Calculated properties

* rock-salt strontium telluride, (110)-oriented surface, 11.9 Å film: DFT-PBE calculated VBM–CBM gap 1.46 eV; vs expt.: bulk SrTe (Fm-3m): smallest direct gap = 3.6 eV (optical spectroscopy)
* rock-salt zirconium monocarbide (Fm-3m): DFT-PBEsol mean density of states in a window of roughly ±0.4 eV centred on E_F 0.166 states/eV per atom
* rhombohedral ordered AlP0.5As0.5 (R3m): DFT-PBEsol enthalpy of formation -0.50 eV per atom
* tetragonal vanadyl molybdate (P4/n): vdW-DF-cx mean density of states in a window of roughly ±0.4 eV centred on E_F 0.153 states/eV per atom, electron spin polarization in an energy window around E_F 39.29 %, maximum site-projected spin moment 0.801 μ_B; vs expt.: ordered moment = 0.41 μB (for V, 2 K, neutron powder diffraction)
* Bi3Se4 (R-3m), sheet, 1 layer: PBE+D3(BJ) vacuum work function 4.51 eV
* monoclinic ordered In0.75Ga0.25Se (Pm), two-dimensional crystal, 2 layers: PBE+D3(BJ) (remark: doubtful) directionally averaged hole effective mass (harmonic mean) 2.418 m_e
* orthorhombic CaSiSr (Pnma), (010)-oriented surface, 9.8 Å film: DFT-PBEsol calculated minimum direct band gap 0.361 eV
* monoclinic Mo2Se7TeW2 (Pm), two-dimensional crystal, 2 layers: PBE+D3(BJ) average nearest-neighbor distance ⟨d_NN⟩ 2.544 angstrom, vertical distance between the top and bottom atoms 10.07 angstrom, average interlayer spacing 6.472 angstrom
* copper, thin (001)-oriented layer, about 7 Å thick, with Co for the outermost Cu: DFT-PBE calculated VBM–CBM gap 0.00 eV
* orthorhombic perovskite scandium aluminate: DFT (r2SCAN) calculated VBM–CBM gap 5.16 eV
* orthorhombic AsIn3PSb (Imm2), (100)-oriented surface, 11.1 Å film: RPBE E_vac − E_CBM 4.08 eV
* monoclinic NbSe4W (Cm), two-dimensional crystal, 2 layers: r2SCAN+D3(BJ) vacuum work function 5.53 eV